Simulation summary

tetragonal ordered Hf0.5Zr0.5O2 (space group I41/a), neutral zirconium vacancy defect, 24-atom cell; PBE; net spin magnetisation per cell: 3.998 μ_B; maximum site-projected spin moment: 0.565 μ_B
(11-20) trigonal MgSSeZn surface (space group P3m1), 16.1 Å film; PBE; mean NN distance: 2.413 Å; vertical distance between the film's topmost and bottommost nuclei: 14.89 Å; minimum nearest-neighbour distance: 2.289 Å
trigonal ordered Ge0.125Si0.875 (space group P3m1), tin dopant on a germanium site, 1 in 4; SevenNet-0 (machine-learned potential); energy of substitution: 0.52 eV
monoclinic SSb4Se2Te3 (space group Cm); LDA; theoretical band gap Eg: 0.18 eV
HfTi2N3 (space group P-3m1), C substituting for N (next to 6 Ti), 1 in 12; LDA; electronic density of states near the Fermi level (within about 0.4 eV): 0.342 states/eV per atom
ZrNi4As2 (space group P42/mnm), (001) surface, 5.6 Å film; PBEsol; surface energy γ: 1.90 J m⁻²
monoclinic yttrium tantalate (space group C2/m), hafnium dopant on a tantalum site, 25% Hf; HSEsol; theoretical widest gap in the density of states around EF: 3.773 eV; theoretical energy gap between occupied and unoccupied states: 1.405 eV; net spin magnetisation per cell: 1 μ_B; maximum site-projected spin moment: 0.491 μ_B; vs measured: undoped YTaO4 (phase not stated): optical gap = 5.1 eV (absorbance spectrum)
alpha-GeSe (space group Pnma), sheet, 4 layers; vdW-DF-cx; electron affinity (EA): 3.82 eV; vs measured: GeSe (Pnma): electron affinity = 4.27 eV (ionisation energy less the band gap)
YAgTe2 (space group P-421m), (100) surface, 6.9 Å film; PBE; electron affinity (EA): 3.92 eV
In2AlN3 (space group P3m1), neutral F interstitial, 36-atom cell; PBE (remark: doubtful: the moment doesn't fit the electron count, so bands are partly filled on this k-mesh); net spin magnetisation per cell: 0.750 μ_B; maximum site-projected spin moment: 0.323 μ_B
rhombohedral AgAu3 (space group R-3m), neutral gold vacancy defect (site 4 of 4), 32-atom cell, Au-rich; PBE (remark: doubtful: it includes the strain energy of another functional's geometry); E_f: 0.38 eV
monoclinic InN3Sc2 (space group C2/m); PET-MAD-S 1.6 (machine-learned potential); heat of formation: -1.45 eV/atom